When monoclinic LiAg3Cl4 [C2/m, no. 12] is calculated with HSE06@PBE, the calculated smallest direct gap is 2.950 eV.

When InGaBi2 [P-4m2] is calculated with PBEsol, the ΔE_f is 0.03 eV per atom.

When rhombohedral AgSbTi2O6 [R3, no. 146] is calculated with LDA+U (remark: doubtful: it relaxed to a cell whose proportions differ from the given one's by over 8%), the calculated E_g is 1.89 eV.

We ran PBEsol on orthorhombic Ba3CdSn4O12 [Pmm2, no. 25] and found that its mass per unit volume is 7.183 g/cm3, its average nearest-neighbor distance ⟨d_NN⟩ is 2.165 Å, its length of lattice vector a is 5.824 Å, its b is 8.155 Å, its lattice parameter c is 5.798 Å and its average nearest-neighbor distance at the 12-coordinate Cd site is 2.869 Å.

When tetragonal Fe3Co2Mn [P4/mmm, no. 123] is calculated with PET-OMat-S (machine-learned potential), the softest optical mode frequency at q = 0 (negative if unstable) is 141.6 cm^-1.

When Al2CoCu [P4/mmm] (+2.4% uniaxial strain along [110], other dimensions held) is calculated with MACE-MPA-0 (machine-learned potential), the softest optical mode frequency at q = 0 (negative if unstable) is 115.3 cm^-1.

When tetragonal Cu2ClF [P4/mmm, no. 123] is calculated with PBEsol, the V/N is 13.4 A^3/atom.

When trigonal Cd3SeTe2 [P3m1, no. 156] (under uniaxial strain of -1% in the [0001] direction) is calculated with HSE06@PBE, the calculated E_g is 0.95 eV.

When trigonal In2GaNSb2 [P3m1, no. 156] is calculated with PET-MAD-S 1.6 (machine-learned potential), the softest optical mode frequency at q = 0 (negative if unstable) is 36.47 cm^-1.

When cubic KMoIn2F6 [Fm-3m, no. 225] is calculated with LDA (remark: doubtful: it includes the strain energy of another functional's geometry), the ΔE_f is -2.26 eV per atom.

When wurtzite CdO ((11-20)-plane biaxial strain: -2%) is calculated with PBE, the V/N is 16.9 A^3/atom. Experiment gives unstrained CdO (Fm-3m) a volume of 12.94 Å³/atom (diffraction).

We ran PBE on trigonal YAlN2 [P3m1, no. 156] and found that its ΔE_f is -1.21 eV per atom.

When orthorhombic SbB3N4 [Imm2, no. 44] (cell parameters taken from AlB3N4) is calculated with GFN1-xTB (tight binding) (remark: doubtful: it relaxed to a cell whose proportions differ from the given one's by over 8%), the N(E) within ~0.2 eV of E_F is 0.448 states/eV per atom.

We ran PBE on MgGaAlO4 [Imma] and found that its maximum distance from Al to its first-shell neighbors is 1.956 Å.

We ran LDA+SOC on 1T-TiSe2 [P-3m1, no. 164] (-3.6% biaxial strain parallel to (0001), zero out-of-plane strain) and found that its calculated E_g is 0.00 eV. In experiments on unstrained TiSe2 (1T, normal state (1x1x1), P-3m1), the band gap is 0.08 eV (300 K, ARPES).

We ran r2SCAN+rVV10 on Ru3RhCo2Al6 [Cmmm] (+1.6% biaxial strain in the (001) plane) and found that its N(E) within ~0.4 eV of E_F is 0.538 states/eV per atom.

We ran PET-OMat-S (machine-learned potential) on monoclinic NbW2CN2 [C2, no. 5] ([100]–[010] shear strain: +1.5%) and found that its strain-induced change in total energy is 1.572 meV per atom and its shear stress τ is 3.145 GPa.

We ran HSE06 on orthorhombic Ge2HfTiO6 [Amm2, no. 38] and found that its calculated smallest direct gap is 3.650 eV.

We ran PBEsol on tetragonal K2Zn6O7 [P4_2/mnm, no. 136] ((100)-plane biaxial strain: +0.75%) (remark: doubtful) and found that its hole conductivity effective mass (directional harmonic mean) is 1.092 m_e.

We ran RPBE on orthorhombic ordered Sn0.1Si0.4Ge0.5 [Imm2, no. 44] (remark: doubtful) and found that its effective mass of electrons is 0.27 m_e.

We ran PBE+D3(BJ) on trigonal BiI3 [P-31m, no. 162] and found that its static dielectric constant κ is 13.6. As measured, BiI3 (rhombohedral, R-3) has a static permittivity of 54 (in the basal plane).

When hexagonal BaSrMn2O6 [P-6m2, no. 187] (spin-polarized, FM) is calculated with r2SCAN, the ΔE_f is -2.59 eV per atom.

When trigonal In2Ga2SSe3 [P3m1, no. 156] is calculated with HSE06, the calculated E_g is 1.23 eV.

When cubic ZnS is calculated with PBE (remark: without LO-TO splitting), the top zone-centre optical mode is 263 cm^-1. In the lab, it shows a highest zone-centre phonon of 276.9 cm⁻¹ (inelastic neutron scattering at room temperature).

When C40 NbSi2 is calculated with PBEsol, the V/N is 14.4 A^3/atom. In experiments on it, the volume is 14.60 Å³/atom (diffraction).

We ran PBEsol on hexagonal Hf3Co3GeSi2 [P-6, no. 174] ([11-20]–[0001] shear strain: +4.5%) and found that its average nearest-neighbor distance ⟨d_NN⟩ is 2.468 Å, its shortest center-to-vertex distance in the Co coordination polyhedron is 2.370 Å and its maximum distance from Co to its first-shell neighbors is 3.113 Å.

We ran PBE on orthorhombic Nb3AsP2 [Imm2, no. 44] (under uniaxial strain of +2% in the [100] direction) and found that its length of lattice vector a is 3.453 Å, its b is 3.361 Å, its lattice parameter c is 34.45 Å, its mass per unit volume is 6.904 g/cm3, its average nearest-neighbor distance ⟨d_NN⟩ is 2.566 Å and its shortest center-to-vertex distance in the Nb coordination polyhedron is 2.531 Å.

When trigonal PbSi2C2Sn [P3m1, no. 156] is calculated with MS2 (remark: doubtful: it includes the strain energy of another functional's geometry), the ΔE_f is 0.10 eV per atom.

We ran PBE on tetragonal WSO6 [I4/mmm, no. 139] (pressurized to 7.5 GPa) and found that its effective mass of electrons is 0.45 m_e.

When Zn7S5Se2 [I-4m2] (+2.25% shear strain between [001] and [100]) is calculated with PBEsol+D3, the calculated E_g is 1.97 eV.

When cubic TlCaBr3 [Pm-3m, no. 221] (cell parameters taken from CsCaBr3) is calculated with LDA, the calculated E_g is 2.99 eV.

When monoclinic ordered Sn0.25Si0.75S2 [C2, no. 5] ([010]–[001] shear strain: +3.6%) is calculated with PBE, the effective mass of electrons is 0.61 m_e.